Simulation summary

When Ba6Ni5O15 [R32] is calculated with GW (G0W0 from HSE06), the calculated widest band gap in the vicinity of the Fermi level is 3.426 eV and the calculated energy of the lowest unoccupied state relative to the highest occupied state is 3.426 eV.
When a tin-for-sulfur substitution in orthorhombic AgCNS [Pnnm, orthorhombic] (sublattice concentration 1/8) is calculated with GGA-PBEsol, the calculated widest band gap in the vicinity of the Fermi level is 0.916 eV and the calculated energy of the lowest unoccupied state relative to the highest occupied state is 0.000 eV. In the lab, AgCNS (C2/c) shows a band gap of 3.4 eV (powder, nanostructure, diffuse reflectance).
When a tantalum-for-gallium substitution in chalcopyrite CuGaSe₂ (sublattice concentration 1/10) is calculated with HSE06 (remark: doubtful), the calculated widest band gap in the vicinity of the Fermi level is 0.645 eV. In the lab, undoped CuGaSe2 (chalcopyrite, I-42d) shows a band gap of 1.7 eV (298 K).
When Bi substituting for As in cubic BAs [F-43m] (1 in 27) is calculated with M08-HX, the calculated widest band gap in the vicinity of the Fermi level is 3.550 eV and the calculated energy of the lowest unoccupied state relative to the highest occupied state is 3.550 eV. As measured, undoped BAs (cubic (zinc blende), F-43m) has a band gap of 1.82 eV (single crystal, 300 K, UV-visible absorption).
When ordered MgSn₀.₅Si₀.₅N₂ [I4̄2m, tetragonal] is calculated with r²SCAN, the calculated widest band gap in the vicinity of the Fermi level is 1.817 eV and the calculated energy of the lowest unoccupied state relative to the highest occupied state is 1.817 eV.
When RbPb₂Br₅ [I4/mcm, tetragonal] is calculated with DD-RSH-CAM, the calculated widest band gap in the vicinity of the Fermi level is 4.764 eV and the calculated energy of the lowest unoccupied state relative to the highest occupied state is 4.764 eV. In the lab, RbPb2Br5 (I4/mcm) shows an optical gap of 3.36 eV (tetragonal (NH4)Pb2Br5 type, powder, 300 K, diffuse reflectance UV-Vis).
When Sc2S3 [R-3] is calculated with HSE06, the calculated widest band gap in the vicinity of the Fermi level is 2.458 eV and the calculated energy of the lowest unoccupied state relative to the highest occupied state is 2.458 eV. When Sc2S3 (Fddd) is measured, the band gap is 2.8 eV.
We ran HSE06 on a nitrogen-for-oxygen substitution in Sr₂ZrMnO₆ [Fm3̄m, cubic] (sublattice concentration 1/24) (remark: not the ground state; doubtful) and found that its calculated widest band gap in the vicinity of the Fermi level is 1.552 eV, its calculated energy of the lowest unoccupied state relative to the highest occupied state is 1.552 eV, its total magnetic moment per cell is 11 μB and its maximum site-projected spin moment is 2.888 μB.
We ran DD-r2SCANH on a gold-for-cadmium substitution (next to 3 O) in Cd₃O₂S [Cc, monoclinic] (sublattice concentration 1/18) and found that its calculated widest band gap in the vicinity of the Fermi level is 1.378 eV, its calculated energy of the lowest unoccupied state relative to the highest occupied state is 1.378 eV, its total magnetic moment per cell is 1 μB and its maximum site-projected spin moment is 0.324 μB.
When a germanium-for-aluminum substitution in Sr₃AlO₄F [I4/mcm, tetragonal] (sublattice concentration 1/4) is calculated with HSE06, the calculated widest band gap in the vicinity of the Fermi level is 3.960 eV, the calculated energy of the lowest unoccupied state relative to the highest occupied state is 0.944 eV, the total magnetic moment per cell is 1 μB and the maximum site-projected spin moment is 0.190 μB.
We ran HSE06 on Cu₂ZnIn₂S₅ [P1, triclinic] and found that its calculated widest band gap in the vicinity of the Fermi level is 1.191 eV and its calculated energy of the lowest unoccupied state relative to the highest occupied state is 1.191 eV.
We ran HSE06 on a lead-for-scandium substitution in thortveitite (Sc₂Si₂O₇) [C2/m, monoclinic] (25% Pb substitution) and found that its calculated widest band gap in the vicinity of the Fermi level is 3.643 eV and its calculated energy of the lowest unoccupied state relative to the highest occupied state is 0.000 eV.